Crystal	Space group	System	experimental value	Functional	Remark	Result
Sn$_{2}$NbVB$_{4}$O$_{6}$N$_{4}$	No. 149	-	-	HSE06	-	calculated direct band gap 2.58 eV; calculated E$_{g}$^SOC 2.52 eV
RbFe$_{12}$Co$_{14}$Ga$_{4}$	No. 123	-	-	r2SCAN, for its lowest face	-	γ$_{s}$ 0.29 J m-2; electron work function 1.90 eV
GeTe (germanium telluride)	No. 166	-	GeTe (R3m): bulk modulus = 35 GPa (synchrotron powder XRD in a diamond anvil cell)	r2SCAN	-	bulk modulus 21 GPa
NiAl4GeO9	Cc	(100) surface	-	r2SCAN+U	may be polar	γ$_{surf}$ 1.83 J m-2
NdOsSi3	I4mm	-	-	r2SCAN	4f levels left out	calculated band gap 0.00 eV
Be4ZrN4	P4/nbm	-	-	r2SCAN, without spin-orbit coupling, averaged at 300 K, over all directions	-	average hole effective mass 0.51 m_0
PbBiCrO4	P42/m	-	-	r2SCAN	-	bulk modulus 73 GPa
TeO$_{2}$F$_{2}$	No. 14	-	-	r2SCAN	-	mean atomic volume 12.9 A^3/atom
Hf3SnO8	P2	-	-	HSE06	-	calculated direct band gap 5.63 eV; calculated E$_{g}$^SOC 5.51 eV
CsTa24Si6Te24	P4/m	-	-	r2SCAN+rVV10	-	magnetization M 0.00 μB/atom
Fe$_{4}$AlSi$_{3}$	No. 146	(10$\bar{1}$1) surface plane	-	r2SCAN	on the FeAl side of (10−11), next to Al and Fe	final-state energy for NH$_{3}$ dissociation onto adjacent sites (r2SCAN) -1.31 eV
LaYAl$_{2}$O$_{6}$	No. 26	-	-	r2SCAN	-	ρ$_{calc}$ 5.92 g/cc; energy relative to competing phases 24 meV per atom; atomisation energy per atom 6.83 eV atom⁻¹
Y$_{2}$Ge$_{3}$Te$_{6}$	No. 12	-	-	r2SCAN+rVV10	-	mean atomic volume 30.6 A^3/atom
Be3TeSe2	P3m1	Li on Be's site	-	the study of a defect (r2SCAN+rVV10, against HSE06's band edges)	-	defect formation energy (DFE) with E$_{F}$ at the center of the band gap, under defect-favoring growth conditions -0.30 eV
Sr2GaSbO6	I4/m	-	density = 6.22 g/cm³ (tetragonal)	r2SCAN+rVV10	-	ρ$_{calc}$ 6.36 g/cc; atomisation energy per atom 5.23 eV atom⁻¹
Sr5Bi2Te2	R3	-	-	HSE06	-	calculated band gap 1.62 eV
RhPO$_{4}$ (rhodium phosphate)	No. 12	-	-	r2SCAN	-	magnetization M 0.00 μB/atom
Ni$_{2}$CuAl	No. 123	slab: large	-	RPBE	-	energy of carbon adsorption with the revised Perdew–Burke–Ernzerhof (RPBE) functional 2.53 eV; energy of oxygen adsorption with the revised Perdew–Burke–Ernzerhof (RPBE) functional 0.02 eV; RPBE adsorption energy difference E$_{ads}$(C) − E$_{ads}$(O) 2.51 eV
RbPO3	Cmcm	-	-	HSE06	-	calculated band gap 6.48 eV
Na$_{5}$In$_{2}$Ga$_{3}$O$_{10}$	No. 82	(312) surface plane	-	r2SCAN+rVV10	perhaps lowered by a distortion	γ$_{surf}$ 1.38 J m-2
ScZrBi$_{2}$	No. 166	(10$\bar{1}$4) surface plane	-	RPBE	-	energy of nitrogen adsorption with the revised Perdew–Burke–Ernzerhof (RPBE) functional -0.43 eV
Pr$_{7}$O$_{8}$Te$_{2}$	No. 166	-	-	HSE06	4f levels left out	calculated band gap 0.00 eV
Li3Ru2IrAl6	P-3m1	(10-14) surface	-	r2SCAN	-	electron work function 4.04 eV
Sr$_{9}$Lu$_{3}$ScGa$_{2}$O$_{18}$	No. 147	-	-	r2SCAN	-	enthalpy of formation -3.14 eV atom⁻¹